Calculated properties

| Compound | Symmetry | experimental value | Theory | Remark | Calculated band gap [eV] |
|---|---|---|---|---|---|
| Na4Pt6Ga7 | Im-3m | - | r²SCAN | - | 0.00 |
| Mo6HTe8 | R-3 | - | r²SCAN | - | 0.00 |
| BiGaHf2Ti4O16 | P2 | - | r²SCAN+rVV10 | - | 2.10 |
| SnV2I6 | P-3m1 | - | HSE06 | - | 2.81 |
| CaBe2Ge2-type SmNi2As2 | - | - | HSE06 | 4f levels left out | 0.00 |
| Cu2HgSiSe4 | I-42m | - | HSE06 | - | 0.93 |
| Tl2CdO2 | R-3m | - | DD-r²SCANH with spin-orbit coupling | - | 1.48 |
| ZrCuSiAs-type LaZnAsO | - | band gap 1.5 eV (tetragonal ZrCuSiAs-type, quoted from earlier work) | HSE06 | - | 1.32 |
| BiVS3 | Pnma | - | HSE06 | - | 1.49 |
| Bi2In4S9 | P21/m | - | HSE06 | - | 2.47 |
| Hg3Zn3Se4S2 | Fdd2 | - | r²SCAN+rVV10 | - | 0.63 |
| CoNi2 | Cmcm | - | r²SCAN | - | 0.00 |
| NbPtAl | Cmcm | - | HSE06 | - | 0.00 |
| Ca2MgScAlSiS8 | P21/m | - | HSE06 | - | 3.56 |
| Cd15Ga16GeO16N16 | P1 | - | HSE06 | - | 1.21 |
| Ti21W2O48 | Amm2 | - | r²SCAN+U | - | 1.06 |